| formula | symmetry | case | method | remark | volume [Å^3/atom] | experimental value |
|---|---|---|---|---|---|---|
| rhombohedral ordered Mg0.5Hg0.5S | R-3m, No. 166 | - | DFT (PBEsol) | - | 23.9 | - |
| trigonal FeTaCSe2 | P3m1, No. 156 | - | BEEF-vdW | - | 16.8 | - |
| trigonal InAl2PBi2 | P3m1, No. 156 | - | DFT (r2SCAN) | - | 29.9 | - |
| monoclinic Ag3Sc2InSe6 | C2/m, No. 12 | - | r2SCAN+SOC | - | 26.9 | - |
| cubic TiVMoCu | F-43m, No. 216 | - | DFT (LDA) | - | 13.5 | - |
| rocksalt calcium monoselenide | - | - | DFT (PBEsol) | - | 25.4 | - |
| Ta2PdAuAl2 | C2/m | - | mBEEF | - | 15.4 | - |
| A-lanthanum sesquioxide | - | +1.5% strain applied along the [1-100] axis | WC | - | 16.1 | unstrained La2O3 (Ia-3): volume 18.62 Å³/atom (diffraction) |
| PdIn2 | I4/mcm | -1.6% biaxial strain in the (100) plane | MACE-MPA-0 (machine-learned potential) | - | 20.8 | - |
| rhombohedral BaMg2As2O8 | R-3, No. 148 | - | SevenNet-l3i5 (machine-learned potential) | - | 13.7 | - |
| monoclinic Sn3STe2 | Cm, No. 8 | - | DFT (PBEsol) | - | 28.4 | - |
| Cd2Sn3O8 | C2/m | at 1.5 GPa | SevenNet-0 (machine-learned potential) | - | 14.0 | - |
| monoclinic ZnAl2SnN4 | Pm, No. 6 | - | DFT (PBEsol) | - | 11.9 | - |
| monoclinic IrRh3Cu | Cm, No. 8 | - | DFT (LDA) | - | 13.0 | - |
| tetragonal TaRhPt2 | P4/mmm, No. 123 | - | r2SCAN+rVV10+SOC | - | 15.0 | - |
| monoclinic ordered In0.5Ga0.5P0.5Sb0.25As0.25 | P2, No. 3 | - | DFT (r2SCAN) | - | 25.7 | - |
| MgPd2Ga | P4/mmm | - | hybrid DFT (HSE06) | doubtful: it relaxed to a cell whose proportions differ from the given one's by over 8% | 15.0 | - |
| tetragonal Pd2HgCu3 | P4/mmm, No. 123 | - | WC | - | 13.8 | - |
| orthorhombic Ge2Si | Imm2, No. 44 | - | GFN1-xTB (tight binding) | - | 23.5 | - |
| Zn3SSe2 | P31m | - | Stillinger-Weber (force field) | - | 21.9 | - |
| EuGe2-type barium silicide | - | biaxially strained by +1.5% in the (0001) plane | r2SCAN+D3(BJ) | - | 25.7 | unstrained BaSi2 (P-3m1): volume 25.20 Å³/atom (diffraction) |
| tetragonal Rh3Cu | P4/mmm, No. 123 | - | TPSS | - | 13.3 | - |
| monoclinic SnHfSSe3 | Cm, No. 8 | - | rVV10 | - | 25.6 | - |
| monoclinic ordered Sr2Cd0.5Hg0.5As2 | Cm, No. 8 | biaxially strained by -0.5% in the (001) plane | PET-OMat-S (machine-learned potential) | - | 29.4 | - |